Crystal & Symmetry & System & Method & Volume per atom [Å³/atom] & lab value \\
\hline
BeCu2ZrS4 & I-42m & - & SevenNet-0 (machine-learned potential) & 18.5 & - \\
orthorhombic PtSeO₄ & Cmcm, no. 63 & - & LDA & 11.2 & - \\
Ta2MnNi & P4/mmm & - & PBEsol & 14.0 & - \\
Rb2LaLuTe4 & P2/m & - & MS1 & 39.4 & - \\
HfZr2STe5 & Cm & -1% biaxial strain in the (001) plane & r2SCAN+D3(BJ) & 29.4 & - \\
orthorhombic Co₂C (cobalt carbide) & Pnnm, no. 58 & - & PET-OMAD-S (machine-learned potential) & 8.8 & volume 9.38 Å³/atom (diffraction) \\
tetragonal Cs₂ZnGeSe₄ & P4/nbm, no. 125 & - & HSE06 & 32.1 & - \\
Si3Nb2C2N3 & R3m & at 16 GPa & PET-OMat-S (machine-learned potential) & 8.8 & - \\